Simulation summary

crystal, space group, system, theory, remark, theoretical band gap [eV], lab value
HfSn3S7Se, P3m1, -, HSE06@PBE, -, 1.40, -
Ti3InN4, Pm-3m, -, PBE, -, 0.00, -
Ca3AsSb, Pmm2, +2% biaxial strain in the (001) plane, GW (G₀W₀@PBE), -, 1.57, -
GaAlN2, P3m1, +0.75% biaxial strain in the (11-20) plane, HSE06@PBE, -, 3.84, -
α-caesium chloride, "Pm-3m, #221", P = 1.5 GPa, GW (G₀W₀@LDA), -, 7.82, "CsCl (CsCl type, Pm-3m) at ambient pressure: band gap 8.3 eV (mostly low-temperature values)"
Ge5Si3, "Cm, #8", -, GFN1-xTB (tight binding), doubtful: the gap is so narrow that the bands may be crossed or inverted, 0.04, -
platinum(IV) selenide, -, sheet, HSEsol, -, 1.91, -
Pb2SiSe4, "P21/c, #14", -, HSE06@PBE, -, 2.36, -
WSSe, -, sheet, LDA, -, 1.73, -
BaPbTi2O6, I4mm, -, PBE, -, 1.88, -
InAu3O2, "Pmma, #51", -, HSE06+D3(BJ), -, 0.00, -
NaBrF, "I4/mmm, #139", P = 3 GPa, rSCAN, -, 0.85, -
Pb2HfSnO6, "P4/mmm, #123", in the unit cell of Pb2TiSnO6, PBE, -, 2.58, -
Hg2P3Cl, "C2/c, #15", uniaxial strain ∥ [100]: +1.6%, rSCAN, -, 1.25, -
InAlPAs, "P3m1, #156", -1% biaxial strain parallel to (0001), r²SCAN, -, 1.73, -
Cd4ZnSeS4, "Cm, #8", "+2.4% [010] uniaxial strain, lateral dimensions fixed", BLYP, -, 0.85, -
NaCu3S2, C2/m, -, r²SCAN, -, 0.65, -
Na2TaNbO6, "R3, #146", uniaxial strain ∥ [0001]: +0.5%, HSE06@PBE, -, 4.58, -
wurtzite indium(III) phosphide, "P63mc, #186", -1% biaxial strain parallel to (0001), HSE03, -, 1.41, "InP (P63mc): band gap 1.42 eV (nanostructure, 300 K, photoluminescence)"
In3GaP4, "P-4m2, #115", +0.8% biaxial strain parallel to (001), r2SCAN+D3(BJ), -, 0.97, "In0.75Ga0.25P (P63mc): band gap 1.6 eV (nanostructure, 10 K, photoluminescence assigned to band-to-band emission)"
GeSi5N8, I-4, -, HSE06, -, 5.36, -
high tridymite (silicon dioxide), -, -, GLLB-SC, -, 10.06, "SiO2 (α-quartz, P3121): band gap 8.9 eV"
Hf2SSe2Te, "P3m1, #156", +2.4% biaxial strain parallel to (0001), LDA, -, 0.00, -
La2WO6, "I-42m, #121", -, PBE, -, 4.06, -
Zn3S2Se, "Imm2, #44", "-3% biaxial strain parallel to (010), zero out-of-plane strain", GLLB-SC, -, 3.31, -
CdMg4SSe4, "Imm2, #44", -, HSE06@PBE, -, 3.04, -
Zr2CSn MAX phase, "P63/mmc, #194", uniaxial strain ∥ [11-20]: +1.6%, rev-vdW-DF2, -, 0.00, -
dimagnesium silicide, "Fm-3m, #225", -, HSE06@PBE, -, 0.61, "band gap 0.77 eV (antifluorite, 0 K, indirect)"
rock-salt GaN, Fm-3m, -, HSEsol, -, 1.51, "GaN (hexagonal, P63mc): band gap 3.4 eV"
TiSn2Se6, "R-3, #148", -0.5% biaxial strain parallel to (0001), vdW-DF2, -, 0.00, -
PtNiGeSi, "Pm, #6", P = 7.5 GPa, PW91, -, 0.00, -
V2Se5, "I4/mmm, #139", P = 2 GPa, revPBE, -, 0.00, -